{"formula": "HfZrS₄", "sg": "#164", "case": "neutral Hf self-interstitial, 24-atom cell", "xc": "PBE+D3(BJ)", "theoretical maximum bandgap in the neighbourhood of the Fermi energy [eV]": 0.313, "theoretical energy separation between the highest filled and lowest empty states [eV]": 0.000}
{"formula": "cubic BaSnO3", "sg": "Pm-3m", "case": "Sr substituting for Ba, 1 in 8", "measured": "undoped BaSnO3 (perovskite, Pm-3m): band gap 3.1 eV", "xc": "HSE06@PBE", "theoretical maximum bandgap in the neighbourhood of the Fermi energy [eV]": 2.676, "theoretical energy separation between the highest filled and lowest empty states [eV]": 2.676}
{"formula": "MgZnO₂", "sg": "#160", "case": "neutral Zn vacancy, 28-atom cell", "measured": "MgZnO2 (alloy, P63mc): band gap 4.5 eV (film)", "xc": "r2SCAN", "theoretical maximum bandgap in the neighbourhood of the Fermi energy [eV]": 2.450, "theoretical energy separation between the highest filled and lowest empty states [eV]": 0.000}
{"formula": "zinc monoselenide (ZnSe)", "sg": "#119", "case": "I at the Se position, under -1% of biaxial strain in the (001) plane, 1 in 16", "measured": "undoped ZnSe (F-43m): band gap 2.6 eV (300 K)", "xc": "PBE", "theoretical maximum bandgap in the neighbourhood of the Fermi energy [eV]": 1.095, "theoretical energy separation between the highest filled and lowest empty states [eV]": 0.000}
{"formula": "2H-GaCuO₂", "sg": "#194", "measured": "GaCuO2 (phase not stated): optical gap 3.6 eV (direct absorption edge, at F and L points)", "xc": "PBEsol", "theoretical maximum bandgap in the neighbourhood of the Fermi energy [eV]": 0.759, "theoretical energy separation between the highest filled and lowest empty states [eV]": 0.759}
{"formula": "In₃GaP₄", "sg": "#160", "measured": "In0.75Ga0.25P (P63mc): band gap 1.6 eV (nanostructure, 10 K, photoluminescence assigned to band-to-band emission)", "xc": "PBEsol+D3", "theoretical maximum bandgap in the neighbourhood of the Fermi energy [eV]": 0.593, "theoretical energy separation between the highest filled and lowest empty states [eV]": 0.593}
{"formula": "Ga₂PAs", "sg": "#8", "case": "under -0.75% of biaxial strain in the (11-20) plane ({110} on the underlying cubic axes)", "measured": "unstrained GaP0.5As0.5 (alloy, F-43m): band gap 2.05 eV", "xc": "r²SCAN+rVV10", "theoretical maximum bandgap in the neighbourhood of the Fermi energy [eV]": 1.443, "theoretical energy separation between the highest filled and lowest empty states [eV]": 1.443}
{"formula": "SnSiO₄", "sg": "#65", "xc": "HSE06+D3(BJ)", "theoretical maximum bandgap in the neighbourhood of the Fermi energy [eV]": 4.130, "theoretical energy separation between the highest filled and lowest empty states [eV]": 4.130}
{"formula": "Mg₅ZnO₆", "sg": "#187", "case": "neutral O vacancy (site 4 of 4), 36-atom cell", "xc": "HSE06@PBE", "theoretical maximum bandgap in the neighbourhood of the Fermi energy [eV]": 3.346, "theoretical energy separation between the highest filled and lowest empty states [eV]": 3.346}
{"formula": "LaSi₂TaO₈", "sg": "#119", "case": "Sb at the Si position (site 1 of 2), 25% Sb", "xc": "r2SCAN", "remark": "doubtful: the moment doesn't fit the electron count, so bands are partly filled on this k-mesh", "theoretical maximum bandgap in the neighbourhood of the Fermi energy [eV]": 0.792, "theoretical energy separation between the highest filled and lowest empty states [eV]": 0.000}
{"formula": "2H-molybdenum(IV) selenide", "case": "under +3.6% of biaxial strain in the (0001) plane", "measured": "unstrained MoSe2 (2H, P63/mmc): band gap 1.1 eV (bulk, indirect)", "xc": "LDA", "theoretical maximum bandgap in the neighbourhood of the Fermi energy [eV]": 0.680, "theoretical energy separation between the highest filled and lowest empty states [eV]": 0.680}
{"formula": "Cd₃SeTe₂", "sg": "#157", "xc": "r²SCAN+D3(BJ)", "theoretical maximum bandgap in the neighbourhood of the Fermi energy [eV]": 0.894, "theoretical energy separation between the highest filled and lowest empty states [eV]": 0.894}